DFT results

crystal	symmetry	system	experimental value	functional	volume per atom [Å³ per atom]
rock-salt cadmium telluride	Fm3̄m	biaxial ε_∥ = -0.75%, (110) plane	unstrained CdTe (F-43m): volume 34.01 Å³/atom (diffraction)	MACE-MPA-0 (machine-learned potential)	28.8